DFT results

Task: estimate the HSE06 hybrid DFT result for GeH2Br2 (C2/m).
Answer: theoretical band gap 3.13 eV

Q: What does SevenNet-0 (machine-learned potential) give for Cu2HgSnSe2S2 (Fmm2) (biaxially strained by +0.8% in the (001) plane)?
A: The volume is 23.8 Å³ per atom.

Task: estimate the BEEF-vdW result for Co6PtGe4 (P3m1).
Answer: density of states within about 0.4 eV of the Fermi level 1.024 states/eV per atom, spin polarisation near the Fermi level -38.55 % and largest spin moment on one atom 1.406 μB

Task: estimate the GGA-PBEsol result for SrScAgTe3 (C2/m).
Answer: bulk modulus 46 GPa

Q: What does PET-MAD-S 1.6 (machine-learned potential) give for Cd4Te3Se (P-43m) (biaxially strained by -1.6% in the (001) plane)?
A: The energy relative to the unstrained cell is 2.033 meV/atom and the mean in-plane stress, positive in tension is -0.594 GPa.

Task: estimate the GGA-PBEsol result for IrRhCoCu (P3m1) (noncollinear tetrahedral spin configuration).
Answer: density of states within about 0.4 eV of the Fermi level 1.442 states/eV per atom and largest spin moment on one atom 1.450 μB

Task: estimate the r2SCAN meta-GGA result for Ni7AlGe2 (I4/mmm) (biaxially strained by +1.5% in the (001) plane).
Answer: density of states within about 0.2 eV of the Fermi level 0.401 states/eV per atom, energy relative to the unstrained cell 2.620 meV/atom and mean in-plane stress, positive in tension 2.368 GPa

Q: What does GGA-PBEsol give for GdPt3Ge (P4mm) (on the lattice of ScPt3Ge)?
A: The mean distance to the nearest neighbour is 2.503 Å and the mean distance from the Gd site to its 8 nearest neighbours is 2.997 Å.

Q: What does HSE06 hybrid DFT give for Fe3Ir2Pt4Ni3 (P2/m)?
A: The density of states within about 0.4 eV of the Fermi level is 0.287 states/eV per atom, the spin polarisation near the Fermi level is -16.63 % and the largest spin moment on one atom is 3.662 μB.

Q: What does BLYP give for Ca2VO4 (Pbam) (spins alternating (010) planes) (remark: doubtful: it includes the strain energy of another functional's geometry)?
A: The energy relative to the ferromagnetic start is -0.10 meV per V atom.

Q: What does LAK give for hexagonal La2O3 (P-3m1) (-2% axial strain in the [11-20] direction) (remark: doubtful)?
A: The mean electron effective mass is 1.36 electron masses.

Task: estimate the HSE06 hybrid DFT result for InCrO2 (C2/m).
Answer: largest spin moment on one atom 2.846 μB

Q: What does DFT-LDA give for rhombohedral Lu6MoO12 (remark: doubtful: it includes the strain energy of another functional's geometry)?
A: The formation energy is -3.64 eV per atom.

Task: estimate the rVV10 result for C4H5N3Te (P-1) (remark: without LO-TO splitting).
Answer: highest zone-center phonon frequency 3256 cm⁻¹

Q: What does GFN1-xTB (tight binding) give for W4S3Se5 (Pm) (+0.8% biaxial strain in the (001) plane) (remark: doubtful: it relaxed to a cell whose proportions differ from the given one's by over 8%)?
A: The hole mass (harmonic mean over directions) is 0.683 m_e, the energy relative to the unstrained cell is 1.524 meV/atom and the mean in-plane stress, positive in tension is 1.660 GPa.

Q: What does GGA-PBEsol give for RuInO4 (P21/c) (biaxially strained by +1.5% in the (001) plane)?
A: The net magnetic moment is 0.17 μB per atom.

Task: estimate the r2SCAN meta-GGA result for CsCl-type RhGa.
Answer: formation energy -0.72 eV per atom
Experiment gives RhGa (Pm-3m) a formation enthalpy of -146 kJ/mol (give or take 0.024, by direct synthesis calorimetry).

Task: estimate the LDA (VWN) result for CrCo4Ga3 (P4/mmm).
Answer: density of states within about 0.2 eV of the Fermi level 0.739 states/eV per atom, spin polarisation near the Fermi level 57.59 % and largest spin moment on one atom 1.386 μB

Q: What does r2SCAN meta-GGA give for Hf2Mo (C2/m) (in the unit cell of Ti2Mo)?
A: The density of states within about 0.2 eV of the Fermi level is 0.758 states/eV per atom.

Task: estimate the HSE06+D3 result for ZrTeFI (R3m) (R3m ordering, 55% unlike pairs).
Answer: density 5.978 g/cm³, mean distance to the nearest neighbour 2.622 Å, lattice constant a 7.866 Å and lattice constant c 22.69 Å

Q: What does HSE06+D3(BJ) give for Ge3S4Te2 (P3m1)?
A: The density of states within about 0.2 eV of the Fermi level is 0.365 states/eV per atom.

Q: What does r²SCAN+D3(BJ) give for Cu2VSeO3 (Cm)?
A: The density is 5.045 g/cm³, the mean distance to the nearest neighbour is 1.859 Å, the lattice constant a is 6.416 Å, the lattice constant b is 6.911 Å, the lattice constant c is 4.530 Å and the β of the conventional cell is 91.87 °.

Q: What does GLLB-SC give for PbGa2Te4 (Cccm)?
A: The hole mass (harmonic mean over directions) is 0.467 m_e.

Q: What does rVV10 give for C14H4Cl6N4 (P-1)?
A: The bulk modulus is 17 GPa.

Q: What does GGA-PBEsol give for Pb3MgHg2Te6 (Cmmm)?
A: The density of states within about 0.4 eV of the Fermi level is 0.301 states/eV per atom.

Q: What does GGA-PBEsol give for corundum-type In2O3?
A: The mean electron effective mass is 0.15 electron masses.
Measurements on In2O3 (Ia-3) find an electron mass of 0.3 m_e (crystalline).

Task: estimate the r²SCAN+D3(BJ) result for bismuthinite (Bi2S3) (Pnma).
Answer: hole mass (harmonic mean over directions) 1.756 m_e

Task: estimate the PBEsol+SOC result for KNiAu3C6N6 (P312).
Answer: net magnetic moment 0.12 μB per atom

Q: What does N12 give for SrZrTeO6 (P312)?
A: The bulk modulus is 92 GPa.

Q: What does rVV10 give for C16H22S8 (P-1)?
A: The lowest optical phonon at the zone centre (negative if imaginary) is 36.78 cm⁻¹.

Task: estimate the OFR2 result for Co4Ta2Si3Ge (Amm2) (in the unit cell of Co4V2Si3Ge).
Answer: density of states within about 0.2 eV of the Fermi level 0.505 states/eV per atom

Task: estimate the GGA-PBEsol result for BaPbRhGe2 (I4mm).
Answer: elastic constant C33 126.7 GPa, elastic constant C44 32.01 GPa, Poisson's ratio (Hill average) 0.296, longitudinal speed of sound in a polycrystal 3.878 km/s, transverse speed of sound in a polycrystal 2.088 km/s and elastic Debye temperature 243.6 K